Simulation summary

Ag2H2OS (No. 6)
functional: r²SCAN
calculated electronic band gap: 0.33 eV

LaTiO2Se (No. 123), on the lattice of LaTiO2S
functional: SCAN
DOS near E_F (about ±0.2 eV): 0.341 states/eV per atom

NaAlSiO4 (No. 173)
functional: GGA-PBEsol
average electron effective mass: 0.50 m₀

K2NiF4-type Sr2TiO4
functional: rigid-ion Morse (force field)
remark: without LO-TO splitting
top zone-centre optical mode: 691 1/cm
expt.: highest zone-centre phonon 578 cm⁻¹ (powder, Raman)

RuNi (No. 221)
functional: PET-OMat-S (machine-learned potential)
remark: without LO-TO splitting
top zone-centre optical mode: 220 1/cm

ErNb (No. 187), on the lattice of ErHf
functional: GGA-PBEsol
calculated electronic band gap: 0.00 eV

SnPb3S4 (No. 65), at 6 GPa
functional: GGA-PBEsol
cell parameter a: 8.065 Å
unit-cell parameter b: 11.40 Å
length of lattice vector c: 4.030 Å
calculated density: 7.787 g/cc
average nearest-neighbor distance: 2.830 Å
minimum first-shell distance around S: 2.810 Å

Ge5C3 (No. 215)
functional: PET-MAD-S 1.6 (machine-learned potential)
frequency of the lowest Γ-point optical mode (negative values denote imaginary frequencies): 150.9 1/cm

CdZn2Te3 (C2221), +2.25% biaxial strain in the (100) plane
functional: GLLB-SC
calculated lowest direct band-gap energy E_dir: 1.449 eV

Ga2AlN3 (Cc)
functional: PET-MAD-S 1.6 (machine-learned potential)
volume per atom: 11.1 Å3/atom

Sb2Se3 (No. 12)
functional: PBE+D3(BJ)
volume per atom: 26.1 Å3/atom
expt.: Sb2Se3 (Pnma): volume 26.92 Å³/atom (diffraction)

PbGe5C2 (No. 156), at 1 GPa
functional: rev-vdW-DF2
volume change: -1.377 %

Pb2ZrRuO6 (No. 123)
functional: HSE
calculated electronic band gap: 0.00 eV

ordered Sn0.5Ge0.25Si0.25O2 (No. 82)
functional: MACE-MPA-0 (machine-learned potential)
isotropic shear modulus μ (Hill approximation): 48.82 GPa
Young's modulus E in the Hill approximation: 135.0 GPa
stiffness matrix element C11: 358.8 GPa
stiffness matrix element C12: 202.7 GPa
stiffness matrix element C13: 131.9 GPa
stiffness matrix element C33: 196.9 GPa

ordered InP0.5As0.25Sb0.25 (No. 115), +0.75% biaxial strain in the (001) plane
functional: GGA-PBEsol
remark: without LO-TO splitting
top zone-centre optical mode: 298 1/cm

LiAgF2 (Cm), -0.8% uniaxial strain along [100]
functional: GGA-PBEsol
cell parameter a: 10.48 Å
unit-cell parameter b: 2.858 Å
length of lattice vector c: 10.06 Å
calculated density: 5.530 g/cc
average nearest-neighbor distance: 2.046 Å
minimum first-shell distance around F: 1.901 Å

CoZnOTe (No. 160), +0.5% biaxial strain in the (0001) plane
functional: GGA-PBE
volume per atom: 17.0 Å3/atom

VCu2Sn (No. 40)
functional: MACE-MPA-0 (machine-learned potential)
isotropic shear modulus μ (Hill approximation): 38.87 GPa
Young's modulus E in the Hill approximation: 104.1 GPa

TiSe2, sheet, -3% biaxial strain in its plane
functional: GFN1-xTB (tight binding)
remark: without LO-TO splitting
top zone-centre optical mode: 277 1/cm

InGaAlSb3 (No. 156)
functional: GGA-PBEsol
bulk modulus: 48 GPa

Ag2HgSn (No. 216)
functional: PET-OMAD-S (machine-learned potential)
remark: without LO-TO splitting
top zone-centre optical mode: 99 1/cm

In2NiSn (No. 225)
functional: MS2
volume per atom: 20.6 Å3/atom

Co2Pd (No. 164), -1.5% uniaxial strain along [0001]
functional: PET-OMat-S (machine-learned potential)
E_strained − E_unstrained: 2.645 meV/atom
σ (uniaxial, tension positive): -4.554 GPa

Pt2Si3 (No. 194)
functional: MACE-MPA-0 (machine-learned potential)
remark: without LO-TO splitting
top zone-centre optical mode: 326 1/cm